{"compound": "MoS3SeTa", "space_group": "P3m1", "method": "HSE06+D3(BJ)", "theoretical band gap [eV]": 0.00}
{"compound": "Bi3GaHf2", "space_group": "P-4m2", "system": "P = 3 GPa", "method": "vdW-DF3-opt1", "theoretical band gap [eV]": 0.00}
{"compound": "BaBr2Cl2Cs2", "space_group": "I4/mmm", "system": "with the lattice vectors of Cs2PbCl2Br2", "method": "HSE06", "theoretical band gap [eV]": 5.63}
{"compound": "strontium digermanide", "space_group": "R-3m", "method": "MACE-MPA-0 (machine-learned potential)", "shear modulus (Hill average) [GPa]": 29.00, "Young's modulus (Hill average) [GPa]": 72.34, "elastic constant C11 [GPa]": 85.26, "elastic constant C12 [GPa]": 25.89, "elastic constant C13 [GPa]": 26.84, "elastic constant C33 [GPa]": 101.3}
{"compound": "La2Co4Sb3As", "space_group": "Amm2", "method": "r2SCAN+rVV10", "volume [Å³/atom]": 19.4}
{"compound": "CSiW2", "space_group": "Pmn2_1", "method": "BLYP", "theoretical band gap [eV]": 0.00}
{"compound": "CuAl2-type iron digermanide", "system": "ε_[001] = -2.4%, uniaxial", "method": "HSE06", "remark": "doubtful", "lowest optical phonon at the zone centre (negative if imaginary) [cm⁻¹]": 131.8}
{"compound": "O6PbSnSr2", "space_group": "Cm", "method": "SevenNet-l3i5+D3(BJ) (machine-learned potential)", "transverse speed of sound in a polycrystal [km/s]": 2.121, "elastic Debye temperature [K]": 282.9}
{"compound": "MnFe", "space_group": "Pmmn", "method": "HSE06", "volume [Å³/atom]": 9.8}
{"compound": "IrMoPtW", "space_group": "Pmmm", "method": "HSE06", "remark": "without LO-TO splitting", "top optical phonon [cm-1]": 198}
{"compound": "Pt2ScZn3", "space_group": "P6/mmm", "method": "PBEsol", "elastic constant C33 [GPa]": 290.8, "elastic constant C44 [GPa]": 50.25, "Poisson's ratio (Hill average)": 0.338, "longitudinal speed of sound in a polycrystal [km/s]": 4.476, "transverse speed of sound in a polycrystal [km/s]": 2.212, "elastic Debye temperature [K]": 294.2}
{"compound": "Ba3Ca", "space_group": "P-6m2", "method": "PBEsol", "lowest optical phonon at the zone centre (negative if imaginary) [cm⁻¹]": 23.68}
{"compound": "TeAsCl", "space_group": "P63mc", "system": "+2.4% uniaxial strain along [1-100], other dimensions held", "method": "r2SCAN+D3(BJ)", "lowest optical phonon at the zone centre (negative if imaginary) [cm⁻¹]": 22.84}
{"compound": "AlGaN3Sc", "space_group": "Imm2", "method": "PET-OMat-S (machine-learned potential)", "shear modulus (Hill average) [GPa]": 125.4, "Young's modulus (Hill average) [GPa]": 314.4, "Poisson's ratio (Hill average)": 0.253, "longitudinal speed of sound in a polycrystal [km/s]": 8.634, "transverse speed of sound in a polycrystal [km/s]": 4.965, "elastic Debye temperature [K]": 762.2}
{"compound": "Cd7HgTe8", "space_group": "P3m1", "method": "PBEsol", "energy of formation [eV/atom]": -0.35}
{"compound": "tetragonal germanium(IV) oxide", "system": "ε_[001] = +2%, uniaxial", "method": "HSE06", "theoretical smallest direct gap [eV]": 3.462, "observed": "unstrained GeO2 (rutile, P42/mnm): band gap 4.68 eV"}
{"compound": "silicon(IV) oxide", "space_group": "Ama2", "method": "HSE06", "volume [Å³/atom]": 15.5, "observed": "SiO2 (P3121): volume 12.58 Å³/atom (diffraction)"}
{"compound": "Ge2NiSrZn", "space_group": "I4mm", "method": "MACE-MPA-0 (machine-learned potential)", "energy of formation [eV/atom]": -0.42}
{"compound": "LuPb", "space_group": "Cmcm", "system": "with the lattice vectors of ScPb", "method": "HSE06", "remark": "without LO-TO splitting", "top optical phonon [cm-1]": 149}
{"compound": "CdLiPtTa", "space_group": "F-43m", "method": "rSCAN", "energy of formation [eV/atom]": -0.32}
{"compound": "Cs2AgInCl6 double perovskite", "space_group": "Fm-3m", "method": "PBEsol", "remark": "without LO-TO splitting", "top optical phonon [cm-1]": 276, "observed": "highest zone-centre phonon 298 cm⁻¹ (powder, Raman spectroscopy)"}
{"compound": "Cu2InSn3", "space_group": "P-6m2", "system": "with the lattice vectors of Ag3Cu2In", "method": "LDA", "theoretical band gap [eV]": 0.00}
{"compound": "Nb4V2CN5", "space_group": "P3m1", "method": "PBEsol", "remark": "without LO-TO splitting", "top optical phonon [cm-1]": 749}
{"compound": "Cd3HgTi4", "space_group": "I4/mmm", "method": "HSE06", "volume [Å³/atom]": 18.7}